Zn2Si2P3Sb (C2, no. 5) was studied in DFT (PBEsol), where its formation energy per atom equals -0.19 eV atom⁻¹. Ca2AsPS6 (R3, no. 146) was studied in MACE-MPA-0+D3(BJ) (machine-learned potential), where its formation energy per atom equals -1.01 eV atom⁻¹. NbCu3 (P4/mmm, no. 123) was studied in PET-OMAD-S (machine-learned potential), where its formation energy per atom equals 0.06 eV atom⁻¹. Within PET-OMat-S (machine-learned potential), Ta2Pt3 (I4/mmm) is found to have a formation energy per atom of -0.63 eV atom⁻¹. Within MACE-MPA-0 (machine-learned potential), Rh3Sn (P63/mmc, no. 194) is found to have a formation energy per atom of -0.28 eV atom⁻¹. Within MS-PBEl, ordered IrIn0.5Ga0.5 (P4/mmm, no. 123) is found to have a formation energy per atom of -0.23 eV atom⁻¹. Within SOGGA, Ca3La2 (R-3m, no. 166) is found to have a formation energy per atom of 0.03 eV atom⁻¹. Within LAK, ScPtAs (F-43m, no. 216) is found to have a formation energy per atom of -1.20 eV atom⁻¹. MgZn3S2Se2 (R3m, no. 160) was studied in hybrid DFT (HSE06), where its formation energy per atom equals -1.03 eV atom⁻¹. ordered Hg0.5Cd0.5S (Cm, no. 8) was studied in BEEF-vdW, where its formation energy per atom equals -0.37 eV atom⁻¹. Sn2Pb2SSe2Te (Pmm2) was studied in DFT (PBEsol), where its formation energy per atom equals -0.42 eV atom⁻¹. Within DFT (LDA), YSc2In3Se6 (C2/m, no. 12) (remark: doubtful: it includes the strain energy of another functional's geometry) is found to have a formation energy per atom of -1.20 eV atom⁻¹. Within mBEEF, Pb7Si (R3m, no. 160) (remark: doubtful: it includes the strain energy of another functional's geometry) is found to have a formation energy per atom of 0.20 eV atom⁻¹. Within RPA@PBEsol, Co2RhAl (P4/mmm, no. 123) (remark: doubtful: it includes the strain energy of another functional's geometry) is found to have a formation energy per atom of -0.31 eV atom⁻¹. GaBr2I (P63/mmc) was studied in MACE-MPA-0 (machine-learned potential) (remark: doubtful: it relaxed to a cell whose proportions differ from the given one's by over 8%), where its formation energy per atom equals -0.49 eV atom⁻¹. Au2In2SnSb (R3m, no. 160) was studied in SCAN (remark: doubtful: it includes the strain energy of another functional's geometry), where its formation energy per atom equals -0.23 eV atom⁻¹. Within optB88-vdW, Nb3Ru6InGa2 (Immm, no. 71) (remark: doubtful: it includes the strain energy of another functional's geometry) is found to have a formation energy per atom of -0.36 eV atom⁻¹. Within rMS-RPBEl, Cu6MgAl (P-6m2, no. 187) is found to have a formation energy per atom of -0.13 eV atom⁻¹. Within DFT (r2SCAN), Cs2Cd2OSe2 (C2/m, no. 12) is found to have a formation energy per atom of -1.20 eV atom⁻¹. KScO2 (P4/nmm, no. 129) was studied in vdW-DF-cx, where its formation energy per atom equals -2.99 eV atom⁻¹. Within r2SCAN+rVV10, SrLi2S2 (P-3m1) is found to have a formation energy per atom of -1.93 eV atom⁻¹. NbV2C2 (R-3m) was studied in RPA@r2SCAN, where its formation energy per atom equals -0.55 eV atom⁻¹. In experiments on ZrAl3 (D023 tetragonal (tI16), I4/mmm), the formation enthalpy is -206.4 kJ/mol (298 K, solution calorimetry in liquid Al). L12 zirconium trialuminide was studied in PET-OMat-S (machine-learned potential), where its formation energy per atom equals -0.47 eV atom⁻¹. Within vdW-DF2, Pd2PtSn (P4/mmm, no. 123) is found to have a formation energy per atom of -0.31 eV atom⁻¹. Hf3Ni (P4/mmm, no. 123) was studied in OFR2, where its formation energy per atom equals -0.21 eV atom⁻¹. Within optB88-vdW, MgVAsO2F8 (Cm) (remark: doubtful: it includes the strain energy of another functional's geometry) is found to have a formation energy per atom of -2.59 eV atom⁻¹. SnSi5 (Imm2, no. 44) was studied in DFT (PBEsol), where its formation energy per atom equals 0.07 eV atom⁻¹. Within LAK, Li4Sr3SnGeN6 (Cm, no. 8) (remark: doubtful: it includes the strain energy of another functional's geometry) is found to have a formation energy per atom of -0.62 eV atom⁻¹. Within DFT (PBEsol), GaAlAsSb (P3m1) is found to have a formation energy per atom of -0.22 eV atom⁻¹. ZrIrPdAl (F-43m) was studied in RPA@r2SCAN, where its formation energy per atom equals -0.88 eV atom⁻¹. VWS4 (Amm2, no. 38) was studied in r2SCAN+D3(BJ), where its formation energy per atom equals -1.05 eV atom⁻¹. AsTeF (P63mc) was studied in SOGGA, where its formation energy per atom equals -0.80 eV atom⁻¹.